Ti₃Pt₂NiSi₃ (space group P3m1); DFT-r2SCAN; incompressibility: 175 GPa
Al3Ga4P6As (space group R3m); DFT-r2SCAN; hole conductivity effective mass (directional harmonic mean): 0.289 m₀
BaSrNH (space group Cm); DFT-r2SCAN; computed band gap: 2.2 eV
LiAlSe2 (space group Fdd2); SCAN; lowest photon energy hν with α ≥ 10 μm⁻¹: 4.438 eV; reflectance (589 nm): 15.77 %; refractive index at a wavelength of 589 nm: 2.317; optical extinction coefficient at a wavelength of 589 nm: 0.000; refractive index at a wavelength of 193 nm: 2.473; optical extinction coefficient at a wavelength of 193 nm: 2.027
C₅H₅FBrN (space group P2₁/m), pressure: 3 GPa; PET-OMat-S+D3(BJ) (machine-learned potential); mean atomic volume: 10 Å³/atom
C₆H₈P₂O₄S (space group P2₁/m); DFT (LDA); hole conductivity effective mass (directional harmonic mean): 0.955 m₀
SiGe₄ (space group R3̄m); DFT-r2SCAN; computed E_g (direct): 0.519 eV; vs experiment: Si0.2Ge0.8 (hexagonal (lonsdaleite, 2H) random alloy, P63/mmc): band gap 0.57 eV (nanostructure, 4 K, photoluminescence)
HfTa₂CrC₃ (space group R3m); PBEsol+DMFT; computed band gap: 0.0 eV
H4GeNBr3 (space group R3); r²SCAN+D3(BJ); E_f: -0.7 eV atom⁻¹
β-SnS (space group Cmcm); rev-vdW-DF2; mean atomic volume: 24 Å³/atom; vs experiment: SnS (Pnma): volume 24.19 Å³/atom (diffraction)
Sc₅FePd₄ (space group P4/mmm); DFT-PBEsol; E_f: -0.7 eV atom⁻¹
Se2O (space group C2); rev-vdW-DF2; hole conductivity effective mass (directional harmonic mean): 1.159 m₀; Voigt–Reuss–Hill shear modulus: 12.21 GPa; Young's modulus E in the Hill approximation: 32.12 GPa; Poisson's ratio ν_H in the Hill approximation: 0.315; speed of sound (longitudinal, polycrystalline): 2.990 km/s
Sr₂Pb₄O₄BrCl₃ (space group P1), (001) biaxial strain, ε = -1%; GW (G0W0 from r²SCAN); computed band gap: 3.4 eV
CuAgSc₂S₃Te (space group Cm); DFT-PBEsol (remark: doubtful); hole conductivity effective mass (directional harmonic mean): 0.794 m₀
TaNbW6 (space group Cmmm); PET-OMat-S (machine-learned potential); E_f: -0.1 eV atom⁻¹
Au₂AlGaSSe₃ (space group P1), constrained to the Ag₂AlGaSSe₃ lattice; DFT-r2SCAN; incompressibility: 38 GPa
Pd₃GeSe₅ (space group R3); PBEsol+DMFT; largest long-lived d-shell local moment in the paramagnetic state: 0.023 μB; largest instantaneous d-shell moment m_inst: 0.903 μB; mass enhancement m*/m: 1.018
Rb₂CaSe₂O₈ (space group R3̄m); revTPSS; computed E_g (direct): 3.938 eV
MnAu2Sn (space group Fm-3m), +1.5% uniaxial strain along [111], other dimensions held; MS2; magnetic moment per atom: 1.1 μB per atom
Fe₃InSn₂ (space group P6/mmm), pressure: 4 GPa; DFT-PBEsol; magnetic moment per atom: 0.0 μB per atom
HfNbCS (space group P3m1); r²SCAN-L (remark: doubtful: it includes the strain energy of another functional's geometry); energy relative to the P6̄m2 ordering: 2.914 meV/atom
K₂MnCl₄Br₂ (space group I4/mmm); DFT-r2SCAN (remark: doubtful); hole conductivity effective mass (directional harmonic mean): 1.182 m₀
CoPt₃ (space group P4/nmm); PET-OMat-S (machine-learned potential) (remark: without LO-TO splitting); highest optical phonon frequency at Γ: 227 cm-1
Pb₃Sn₂HgTe₆ (space group C2/m); DFT-r2SCAN; E_f: -0.3 eV atom⁻¹
VMoNi₈ (space group Pmmm); DFT-PBEsol; E_f: -0.1 eV atom⁻¹
GeSb₄Se₇ (space group P3̄m1), pressure: 4 GPa; rev-vdW-DF2; mean atomic volume: 24 Å³/atom
Sb7O5F11 (space group C2); GW (G0W0 from HSE06); computed band gap: 5.8 eV
PdPtGe (space group P6₃mc), (0001) biaxial strain, ε = -2.4%; MACE-MPA-0 (machine-learned potential); strain-induced change in total energy: 9.986 meV/atom; mean biaxial stress (tension positive): -4.054 GPa
CsScMnCl₆ (space group P312); DFT-r2SCAN; mean atomic volume: 32 Å³/atom
ZrTiSi₄ (space group P1̄), under +3% shear between [100] and [010]; N12-SX; N(E) within ~0.4 eV of E_F: 0.222 states/eV per atom
Pd₂ZrPb₃ (space group Fmm2); optB88-vdW (remark: doubtful: it includes the strain energy of another functional's geometry); E_f: -0.2 eV atom⁻¹
RaCrF₆ (space group R3̄m), constrained to the RaMoF₆ lattice; DFT-PBEsol; N(E) within ~0.2 eV of E_F: 0.947 states/eV per atom; spin polarization near the Fermi level: 100 %; maximum spin magnetic moment on a single atom: 1.906 μB